ZrAgCsS₃ (#11), (010) surface by r2SCAN+rVV10 -> surface energy 0.50 J/m²
C11b tungsten silicide, ion: H, by: interstitial, directions: 1 by r2SCAN (on a learned potential's structures, which DFT didn't relax again where its forces were small, with any size correction from that potential's own relaxations) -> migration barrier for interstitial H along the easiest path 0.32 eV
SiBCP (R3m) by r2SCAN+rVV10 -> net moment 0.00 μB per atom
Hf₃Ca₂Ge₄ (#62) by r2SCAN -> bulk modulus 87 GPa
ordered SrTe₀.₂Se₀.₈ (#166) by r2SCAN+rVV10 -> volume 31.7 Å³ per atom
ordered Rb₀.₅Na₀.₅CaI₃ (#148) by r2SCAN+rVV10 -> shear modulus 5 GPa, Young's modulus 14 GPa
Nb₄CsO₁₀ (#12) by r2SCAN -> density 4.21 g/cm³, energy above competing phases 45 meV/atom, cohesive energy 6.46 eV/atom, states at Fermi level 0.16 per eV per atom
Cu₂S₃ (#156) by r2SCAN -> volume 17.1 Å³ per atom
H-type La2Si2O7 (P-1) by r2SCAN -> density 5.09 g/cm³, energy above competing phases -45 meV/atom, cohesive energy 6.86 eV/atom [observed: La2Si2O7 (type G (pseudo-orthorhombic, P21/n), P21/c): density 4.61 g/cm³ (powder, 293 K, pycnometer)]
AuTaTiN (#164) by r2SCAN -> mean linear thermal expansion at 300 K in the full quasi-harmonic approximation by r2SCAN 9.8 10⁻⁶/K, share of the positive part of the expansion at 300 K that modes with a negative Grüneisen parameter cancel, by r2SCAN 0.00 %, lowest thermal expansion in any direction at 300 K by r2SCAN 8.9 10⁻⁶/K, highest thermal expansion in any direction at 300 K by r2SCAN 9.2 10⁻⁶/K
TaHfSc₂NaN₅ (#8) by r2SCAN -> volume 11.3 Å³ per atom
MgV₂O₆ (magnesium metavanadate) (#147) by r2SCAN -> volume 10.3 Å³ per atom [observed: MgV2O6 (C2/m): volume 11.28 Å³/atom (diffraction)]